Computed values

We ran HSE03 on copper incorporated on the magnesium sublattice in ordered Mg₀.₅Cd₀.₅S₀.₅Te₀.₅ (P3m1) (+1% biaxial strain in the (0001) plane (indexed on the ordered cell), 1 in 9) and found that its theoretical width of the largest electronic gap close to EF is 0.625 eV, its theoretical occupied-unoccupied gap is 0.330 eV and its largest local spin magnetic moment μ_spin is 0.272 Bohr magnetons. We ran r2SCAN on the (101̄0) face of ThNa₂F₆ (P6̄2m) (20.7 Å thick film) and found that its nearest-neighbor distance averaged over all atoms is 2.258 angstrom, its separation of the film's two opposite outermost atomic planes is 19.07 angstrom and its shortest nearest-neighbor distance is 2.194 angstrom. We ran PBEsol on the (112̄0) face of ZnSrBaAs₂ (P3m1) (6.6 Å thick film) and found that its VBM depth below vacuum is 3.81 eV. We ran PBE on the (110) face of AlCuCoV (P4mm) (7.8 Å thick film) and found that its electron work function is 4.59 eV. When aluminum incorporated on the silicon sublattice (site 4 of 4) in ordered Si₀.₅Ge₀.₅ (Pm) (1 out of 16) is calculated with MACE-MPA-0 (machine-learned potential), the substitution energy E_sub is 0.28 eV. When a film with its surfaces parallel to the (112̄0) planes of Na₂HCl (~7 Å thick ({110} of the parent cubic lattice), outermost Cl replaced by Br) is calculated with PBE, the VBM depth below vacuum is 5.05 eV. When PtPdS₂ (I4₁22) is calculated with MACE-MPA-0 (machine-learned potential), the formation energy per atom is -0.43 eV atom⁻¹. When the (001) face of B1 GdN (19.7 Å thick film) is calculated with PBEsol, the magnetic moment per atom is 3.50 μB per atom. We ran SCAN on a neutral selenium monovacancy (6-fold site) in CrCuSe₂ (R3m) (28-atom simulation cell) and found that its electronic DOS in a window of about ±0.4 eV centered on the Fermi energy is 0.062 states/eV per atom, its spin polarisation near the Fermi level is 88.35 %, its total spin moment per cell is 21 Bohr magnetons and its largest local spin magnetic moment μ_spin is 3.094 Bohr magnetons. We ran PBEsol on the (112̄0) face of Si₂CGe (P3m1) (3.4 Å thick film) and found that its theoretical energy band gap is 0.61 eV. We ran B3LYP on Na₂GeTeO₆ (R3) and found that its theoretical energy band gap is 4.87 eV. When Si₂GeO₆ (C2) is calculated with PBE, the unit-cell parameter a is 8.803 angstrom, the b-axis length is 4.998 angstrom and the length of lattice vector c is 5.572 angstrom. We ran PET-OMAD-S (machine-learned potential) on SnS (Pnma) and found that its atomic volume is 23.2 Å³ per atom. When it is measured, the volume is 24.19 Å³/atom (diffraction). When the (101̄0) face of layered hexagonal AlN (P6₃/mmc) (11.5 Å thick film) is calculated with PBE+D3 (remark: doubtful: it includes the strain energy of another functional's geometry), the surface energy σ is 2.20 J m⁻². We ran HSE06 on the (11-20) surface of MgZnO2 (P3m1) (4.9 Å film) and found that its E_vac − E_CBM is 2.91 eV. When the (001) face of thenardite (Na₂SO₄) (9.3 Å thick film) is calculated with HSE06@PBE, the VBM depth below vacuum is 8.34 eV. When the (110) face of thortveitite-type V₂Cd₂O₇ (5.5 Å thick film) is calculated with PBE, the nearest-neighbor distance averaged over all atoms is 1.810 angstrom, the separation of the film's two opposite outermost atomic planes is 4.398 angstrom and the shortest nearest-neighbor distance is 1.704 angstrom. We ran PBE+D3(BJ) on phosphorus incorporated on the arsenic sublattice in wurtzite AlAs (1 out of 18) and found that its theoretical width of the largest electronic gap close to EF is 1.733 eV and its theoretical occupied-unoccupied gap is 1.733 eV. In experiments on undoped AlAs (zinc blende, F-43m), the band gap is 2.2 eV (300 K). We ran PBE on a neutral gallium monovacancy in GaInS₃ (R3c) (supercell size: 30 atoms, reference: pure elements) and found that its formation enthalpy is 4.49 eV. When the (0001) face of dhcp Co (P6₃/mmc) (6.0 Å thick film) is calculated with AM05 (remark: doubtful: it includes the strain energy of another functional's geometry), the surface energy σ is 2.89 J m⁻². Measurements on Co (phase not stated) find a mean surface energy of 2.282 J/m² (high temperature, printed temperature unit doubtful). When a neutral Ti-on-S antisite in TiS (P-6m2) (36-atom cell) is calculated with r2SCAN, the avg. 1NN radial relaxation around the defect (+ outward, − inward) is 0.101 angstrom and the largest displacement of a host atom is 0.193 angstrom. When a neutral Fe interstitial in barium monoferrite (BaFe2S4) (I4/m) (28-atom cell, from the pure elements) is calculated with PBE, the formation enthalpy is 0.95 eV. We ran PBEsol on the (112̄0) face of ordered CdS₀.₂Te₀.₈ (R3m) (6.8 Å thick film) and found that its E_vac − E_CBM is 3.88 eV. We ran PBE on ordered In₁.₅Ga₀.₅O₃ (R3) and found that its theoretical width of the largest electronic gap close to EF is 1.173 eV and its theoretical occupied-unoccupied gap is 1.173 eV. When the (100) face of ordered PtGe₀.₅Si₀.₅ (Pmma) (5.0 Å thick film) is calculated with RPBE (remark: doubtful: it includes the strain energy of another functional's geometry), the surface energy σ is 0.38 J m⁻². We ran PBEsol on the (112̄0) face of AlScYN₃ (P3m1) (4.7 Å thick film) and found that its VBM depth below vacuum is 3.45 eV. We ran HSE06 on a sheet of Pt3TeSSe4 (remark: doubtful) and found that its VBM depth below vacuum is 6.15 eV. We ran r2SCAN on the (100) face of γ-Ni₃Mo (6.4 Å thick film) and found that its theoretical energy band gap is 0.00 eV. When the (010) face of BiIn₂Au₃ (C2/m) (8.1 Å thick film) is calculated with PBEsol+D3(BJ) (remark: doubtful: it includes the strain energy of another functional's geometry), the surface energy σ is 0.89 J m⁻². We ran PBEsol on the (100) face of ordered Pd₂Ge₀.₅Si₀.₅ (C2/m) (6.6 Å thick film) and found that its nearest-neighbor distance averaged over all atoms is 2.407 angstrom, its separation of the film's two opposite outermost atomic planes is 4.547 angstrom and its shortest nearest-neighbor distance is 2.357 angstrom. We ran PBE on gallium incorporated on the germanium sublattice (next to 1 Ge and 3 Si) in ordered Ge₀.₂₅Si₀.₇₅ (P3m1) (1 out of 9) and found that its theoretical occupied-unoccupied gap is 0.000 eV. We ran PBE0@PBE on the (112̄0) face of LaRbCl₄ (R3̄m) (5.1 Å thick film) (remark: doubtful) and found that its theoretical energy band gap is 8.69 eV.